Computed values

| formula | space group | case | theory | result | measured |
|---|---|---|---|---|---|
| HfSe<sub>2</sub> | I-42d | - | PET-OMat-S (machine-learned potential) | second-order elastic constant C<sub>44</sub> 6.23 GPa; ν (Hill average) 0.209; longitudinal sound speed in the polycrystalline material 1.647 km/s; speed of sound (shear waves, polycrystal) 0.998 km/s; θ<sub>D</sub>^el 100.1 K | - |
| B2 AgCd | - | - | DFT (PBEsol) | second-order elastic constant C<sub>44</sub> 63.82 GPa | - |
| Fe<sub>5</sub>Co<sub>2</sub>Pd<sub>3</sub> | P4/mmm | - | EAM (force field) | second-order elastic constant C<sub>44</sub> 94.73 GPa | - |
| L12 PdFe3 | Pm-3m | - | DFT (PBE) | second-order elastic constant C<sub>44</sub> 54.07 GPa; largest on-site spin moment 2.714 μB; ν (Hill average) 0.439 | - |
| cubic ZrN | - | - | DFT (PBEsol) | second-order elastic constant C<sub>44</sub> 120.4 GPa; ν (Hill average) 0.255; longitudinal sound speed in the polycrystalline material 8.060 km/s; speed of sound (shear waves, polycrystal) 4.620 km/s; θ<sub>D</sub>^el 671.0 K | C44 138 GPa (295 K, neutron scattering), Poisson's ratio 0.25, Debye temperature 515 K (B1, calorimetric, computed per mole of metal atoms, not per mole of all atoms, low-temperature specific heat) |
| 2H-GaSb | - | - | PET-OMAD-S (machine-learned potential) | second-order elastic constant C<sub>44</sub> 22.66 GPa | - |
| Nb<sub>4</sub>BPO<sub>2</sub> | P-3m1 | - | SevenNet-l3i5 (machine-learned potential) | second-order elastic constant C<sub>44</sub> 77.40 GPa | - |
| rock-salt NbC | Fm-3m | same cell size and shape as NbN | DFT (PBE) | second-order elastic constant C<sub>44</sub> 189.2 GPa | unstrained NbC (rock salt, Fm-3m): C44 150 GPa (single crystal) |
| Pd | Fm-3m | - | r²SCAN+rVV10 | second-order elastic constant C<sub>44</sub> 69.98 GPa | C44 71.73 GPa (cubic, single crystal, 300 K) |
| NaLaRu<sub>2</sub>O<sub>6</sub> | P4/mmm | - | MACE-MPA-0 (machine-learned potential) | second-order elastic constant C<sub>44</sub> 41.29 GPa; ν (Hill average) 0.374; longitudinal sound speed in the polycrystalline material 6.206 km/s; speed of sound (shear waves, polycrystal) 2.784 km/s; θ<sub>D</sub>^el 402.8 K | - |
| GeSi<sub>3</sub>C<sub>3</sub>Sn | R3m | - | PET-OMAD-S (machine-learned potential) | second-order elastic constant C<sub>44</sub> 78.22 GPa | - |
| Mg<sub>5</sub>Se<sub>4</sub>Te | I-4m2 | - | PET-OMAD-S (machine-learned potential) | second-order elastic constant C<sub>44</sub> 17.69 GPa; ν (Hill average) 0.366; longitudinal sound speed in the polycrystalline material 4.203 km/s; speed of sound (shear waves, polycrystal) 1.932 km/s; θ<sub>D</sub>^el 214.8 K | - |